| formula | space group | case | functional | remark | result | observed |
|---|---|---|---|---|---|---|
| tetragonal Co6AlGa | #123 | -0.75% biaxial strain in the (110) plane | DFT (PBEsol) | - | net spin moment 0.89 Bohr magnetons per atom | - |
| zinc-blende CdSe | F-43m | +2.25% uniaxial strain along [111], other dimensions held | DFT (PBEsol) | - | calculated minimum direct energy gap 0.406 eV | unstrained CdSe (zincblende, F-43m): band gap = 1.7 eV (300 K) |
| TaTiNbMo5 | I4mm | - | DFT-LDA | - | DOS within ~0.2 eV of E_F 0.653 states/eV per atom | - |
| Sr4Mg4SnPb3 | Pm | - | HSE06 hybrid DFT | doubtful: it includes the strain energy of another functional's geometry | formation enthalpy -0.58 eV per atom | - |
| CH3N3O2Se | P-1 | - | HISS | - | calculated E_g 5.81 eV | - |
| trigonal silicon carbide (SiC) | #156 | -2% uniaxial strain along [1-100] | DFT (PBEsol) | - | volume 10.2 Å³/atom | unstrained SiC (R3m): volume = 10.33 Å³/atom (diffraction) |
| 1T-hafnium ditelluride | - | +2.4% shear strain between [11-20] and [0001] | r²SCAN+D3(BJ) | - | average nearest-neighbor distance 2.874 angstrom; shortest Te–neighbor distance in the first coordination shell 2.874 angstrom; longest Te bond length in the first coordination shell 2.880 angstrom | - |
| Ag2CdSTe | P3m1 | - | B3PW91 | - | volume 24.9 Å³/atom | - |
| hexagonal CaMgGe | #189 | - | PBE0 | doubtful: the run may have ended in a false, metastable or unconverged electronic or spin state | onset energy of strong light absorption (abs. coeff. 10/μm) 1.731 eV; reflectance R at λ = 589 nm 59.03 %; refractive index at a wavelength of 589 nm 5.749; absorption index k at 589 nm 3.252; refractive index at a wavelength of 193 nm 0.985; absorption index k at 193 nm 1.932 | - |
| triclinic Pd2CoNiSb8 | #2 | +0.75% biaxial strain in the (001) plane | r2SCAN meta-GGA | - | volume 21.9 Å³/atom | - |
| monoclinic Al3B2As4Sb | #8 | - | BEEF-vdW | - | hole effective mass m_h* harmonically averaged over directions 0.224 mₑ | - |
| tetragonal TaFe2Al | #123 | - | WC | - | formation enthalpy -0.40 eV per atom | - |
| hexagonal AlWMo2Co12 | #187 | - | PET-OMat-S (machine-learned potential) | - | C44 90.25 GPa; VRH Poisson's ratio 0.283; polycrystalline P-wave velocity 5.913 km/s; transverse elastic wave velocity in the polycrystal 3.252 km/s; Debye characteristic temperature from elastic data 479.2 K | - |
| rhombohedral BeHgZn2Se4 | #160 | +2% uniaxial strain along [0001] | DFT (PBEsol) | doubtful: the gap is so narrow that the bands may be inverted | hole effective mass m_h* harmonically averaged over directions 0.142 mₑ | - |
| tetragonal RbSiTe2 | #140 | - | r2SCAN meta-GGA | - | volume 34.2 Å³/atom | - |
| orthorhombic Rh3Co4Ti | #25 | - | r2SCAN meta-GGA | doubtful | volume 12.6 Å³/atom | - |
| orthorhombic Co5Fe | #65 | - | r2SCAN meta-GGA | - | net spin moment 1.98 Bohr magnetons per atom | - |
| indium vanadate-III | - | at 15 GPa | HSE06 hybrid DFT | - | mass density 5.845 g cm⁻³; average nearest-neighbor distance 1.766 angstrom; shortest In–neighbor distance in the first coordination shell 2.078 angstrom; longest In bond length in the first coordination shell 2.143 angstrom; relative volume variation -20.15 % | InVO4 (phase not stated) at ambient pressure: density = 4.61 g/cm³ (crystalline phase) |
| Fe2CuCo2NiGa2 | P-4m2 | - | DFT (PBEsol) | - | volume 11.4 Å³/atom | - |
| tetragonal BaSrYNbO6 | #82 | - | r2SCAN meta-GGA | doubtful | average electron effective mass 0.91 mₑ | - |
| orthorhombic C5H5NO3 | #62 | - | DFT-LDA | - | calculated E_g 3.88 eV | - |
| Th3P4-type La3Te4 | - | +2% uniaxial strain along [110], other dimensions held | HSE06 hybrid DFT | doubtful: the result may owe much to the strain of another method's geometry | DOS within ~0.4 eV of E_F 0.625 states/eV per atom | - |
| rhombohedral Zn3Al2S5Se | #146 | - | r2SCAN meta-GGA | - | formation enthalpy -1.08 eV per atom | - |
| triclinic CuAgN2C2O2 | #2 | P-1 order with 100% unlike pairs | MACE-MPA-0 (machine-learned potential) | doubtful: it includes the strain energy of another functional's geometry | energy relative to the C2/m ordering -8.872 meV/atom | - |
| tetragonal K2LaReN4 | #82 | - | PET-OMat-S (machine-learned potential) | doubtful: it relaxed to a cell whose proportions differ from the given one's by over 8% | arithmetic mean of the Voigt and Reuss shear moduli 13.72 GPa; polycrystalline Young's modulus (Hill) 37.04 GPa; C11 75.39 GPa; C12 22.18 GPa; C13 36.64 GPa; C33 40.88 GPa | - |
| tetragonal Pt4Ni5 | #139 | +1.6% biaxial strain in the (001) plane | PBEsol+DMFT | - | calculated E_g 0.00 eV | - |
| triclinic NiTa2Cl12 | #2 | -2.4% uniaxial strain along [100] | r²SCAN+rVV10 | - | largest local spin magnetic moment μ_spin 1.604 Bohr magnetons; E_strain 1.998 meV/atom; tension-positive uniaxial stress -1.165 GPa | - |
| Fe6GaGe2 | P-62m | - | AM05 | - | DOS within ~0.2 eV of E_F 0.849 states/eV per atom; spin polarisation of the electronic states near the Fermi level -46.21 %; largest local spin magnetic moment μ_spin 2.192 Bohr magnetons | - |
| tetragonal Y4CPb2 | #139 | - | DFT (PBEsol) | - | bulk modulus 69 GPa | - |
| tetragonal NbMoW2Ru4Co8 | #107 | - | v2-sregTM | - | DOS within ~0.4 eV of E_F 0.822 states/eV per atom | - |
| cubic KHgBr3 | #221 | - | r2SCAN meta-GGA | - | formation enthalpy -1.16 eV per atom | KHgBr3 (phase not stated): formation enthalpy = -550.2 kJ/mol |
| tetragonal K3SiCl7 | #127 | - | SevenNet-l3i5 (machine-learned potential) | - | formation enthalpy -1.55 eV per atom | - |